First-principles data

- YNiIn2 (No. 63): SOGGA mean atomic volume 19.9 Å3/atom; vs measured: volume = 20.52 Å³/atom (diffraction)
- ScTiNi (No. 189): DFT-PBEsol mean atomic volume 16.3 Å3/atom
- Sc3Hf3MnTeSe (No. 174): rVV10 mean atomic volume 20.8 Å3/atom
- La2OSe2 (Cmc21): SevenNet-l3i5 (machine-learned potential) (remark: doubtful: it relaxed to a cell whose proportions differ from the given one's by over 8%) mean atomic volume 25.4 Å3/atom
- Ga3NAsSb (Imm2): DFT-PBEsol mean atomic volume 19.9 Å3/atom
- PbAl2O4 (No. 40): DFT-PBEsol mean atomic volume 14.2 Å3/atom; vs measured: volume = 14.14 Å³/atom (diffraction)
- HfSe2I2 (No. 2): PET-OMat-S+D3(BJ) (machine-learned potential) mean atomic volume 30.6 Å3/atom
- SnGe4Se4Te (No. 160): DFT (r2SCAN) mean atomic volume 25.5 Å3/atom
- Cu12AlAg3 (No. 71): DFT (r2SCAN) mean atomic volume 12.8 Å3/atom
- HfLi2Au2Hg (No. 8): hybrid DFT (HSE06) mean atomic volume 17.9 Å3/atom
- La2Rh2In3 (No. 12): DFT-PBEsol mean atomic volume 22.6 Å3/atom
- Ag2InGaSe2Te2 (No. 5): PET-MAD-S 1.6 (machine-learned potential) mean atomic volume 29.3 Å3/atom
- CeCoGe3 (No. 107): PET-OMat-S (machine-learned potential) mean atomic volume 18.2 Å3/atom; vs measured: volume = 18.34 Å³/atom (diffraction)
- BaCu4P2 (R-3m): DFT (r2SCAN) mean atomic volume 16.6 Å3/atom
- Hf2Sn (No. 140): PET-OMAD-S (machine-learned potential) mean atomic volume 21.7 Å3/atom
- V12MoWMn2 (No. 139): r2SCAN+rVV10 mean atomic volume 13.0 Å3/atom
- Zr3Co2Cu (No. 123): MACE-MPA-0 (machine-learned potential) mean atomic volume 16.7 Å3/atom
- Sc2FeAl4Ge2 (No. 139): PET-OMat-S (machine-learned potential) mean atomic volume 17.3 Å3/atom
- CaSn2Bi2 (No. 166): DFT-PBEsol mean atomic volume 31.4 Å3/atom
- VCo (Pm-3m): DFT-PBEsol mean atomic volume 11.7 Å3/atom
- CsMgTlTe2 (No. 12): PET-MAD-S 1.6+D3(BJ) (machine-learned potential) mean atomic volume 39.3 Å3/atom
- Y2PdPtGa4Al8 (No. 139): MACE-MPA-0 (machine-learned potential) mean atomic volume 18.5 Å3/atom
- PdIn2 (No. 140): hybrid DFT (HSE06) mean atomic volume 20.6 Å3/atom
- Ti3MoZn2 (Cmmm): DFT (r2SCAN) mean atomic volume 15.5 Å3/atom